Calculated properties

Experiment gives YbFe4Ge2 (P42/mnm) a volume of 14.47 Å³/atom (diffraction). With PET-OMat-S (machine-learned potential), we obtain for YbFe4Ge2 (space group P4_2/mnm, #136) a volume of 13.8 Å³ per atom.